We ran hybrid DFT (HSE06) on HfCu2MgTe4 in I-42m and found that its volume per atom is 30 A^3/atom.

We ran PET-MAD-S 1.6+D3(BJ) (machine-learned potential) on Sc2LaCs3S6 in Cm and found that its formation energy per atom is -2.1 eV per atom.

We ran WC on HfTi3CN3 in P4/mmm and found that its N(E) within ~0.2 eV of E_F is 0.379 states/eV per atom.

We ran WC on Pb2TiO6 in P-31m (remark: without LO-TO splitting) and found that its highest-frequency Γ mode without LO–TO splitting is 632 1/cm.

When Al2B3P4As in R3m is calculated with DFT (LDA), the lowest zone-center optical phonon frequency (negative if imaginary) is 77.70 1/cm.

We ran DFT-PBEsol on PbGe2S2Se in Cmc2_1 and found that its formation energy per atom is -0.3 eV per atom.

When BaGaAlSe4 in P4/nbm (+1.5% biaxial strain in the (001) plane) is calculated with hybrid DFT (HSE06) (remark: without LO-TO splitting), the highest-frequency Γ mode without LO–TO splitting is 402 1/cm.

We ran r²SCANh on lithium hydroselenide in R3m and found that its calculated band-gap energy is 3.2 eV.

When fluorite-type PtAl2 in Fm-3m (-2.4% uniaxial strain along [111]) is calculated with MEAM (force field), the volume per atom is 17 A^3/atom. Experimentally, unstrained PtAl2 (Fm-3m) has a volume of 17.20 Å³/atom (diffraction).

We ran DFT-PBEsol on Hg3Mg2Zn2Se7 in P1 and found that its volume per atom is 26 A^3/atom.

When Zn2MgSe2Te in P3m1 is calculated with hybrid DFT (HSE06) (remark: doubtful: it includes the strain energy of another functional's geometry), the formation energy per atom is -0.9 eV per atom.

When Nb2Ta3CN4 in P-6m2 is calculated with vdW-DF2, the N(E) within ~0.2 eV of E_F is 0.297 states/eV per atom.

We ran DFT (r2SCAN) on Y5Ge in C2/m and found that its volume per atom is 32 A^3/atom.

When 3R-MoS2 in R3m (-2% uniaxial strain along [1-100]) is calculated with LDA (VWN), the calculated band-gap energy is 0.9 eV.

When RhCoTa in C2/m is calculated with hybrid DFT (HSE06), the lowest zone-center optical phonon frequency (negative if imaginary) is 114.3 1/cm.

When ZnMg5SSe2Te3 in Pm is calculated with r²SCAN+D4 (remark: doubtful: it includes the strain energy of another functional's geometry), the energy of mixing ΔE_mix (reference states: Zn6SSe2Te3 and Mg6SSe2Te3, both in space group Pm) is 20.02 meV atom⁻¹.